Calculated properties

compound  space group  system  functional  result  experiment
As1 Lu1 Te1  Cmcm  -  DFT (PBE)  atomic volume 29.5 Å³ per atom  -
K2MgCl4  I4/mmm  face: (0 0 1)  r2SCAN+rVV10  surface energy weighted by Wulff facet area fractions 0.26 J/m^2; fraction of the Wulff shape covered by the predominant {hkl} family 42 %; degree of flatness of the equilibrium particle shape 1.36; elongation of the equilibrium crystal shape 1; E_f of a 5 nm nanoparticle -2.219 eV/atom; area fraction of {001} facets in the Wulff shape 42 %  -
beryllium telluride  F4̄3m  -  HSE06 hybrid DFT  calculated min. direct gap 4.47 eV; ρ 5.07 g/cm³; energy above the convex hull of competing phases -500 meV/atom  smallest direct gap = 4.2 eV, density = 5.09 g/cm³ (zincblende, calculated density)
zinc-blende copper iodide  -  -  r2SCAN+rVV10  ρ 5.91 g/cm³; cohesion energy 2.96 eV/atom  density = 5.68 g/cm³ (marshite, measured specific gravity), cohesive energy = 2.65 eV per atom
Na2PtC2  P-3m1  -  r2SCAN+rVV10  static k value 12.9  -
H1 Pd4 Zr8  P4̄2m  without spin polarization  r2SCAN meta-GGA  calculated band gap 0.00 eV  -
cubic silver orthophosphate  -  -  r2SCAN meta-GGA  atomic volume 13.6 Å³ per atom  volume = 13.68 Å³/atom (diffraction)
GdAlSi  P-6m2  -  r2SCAN meta-GGA  net spin moment 0.00 μB/atom  -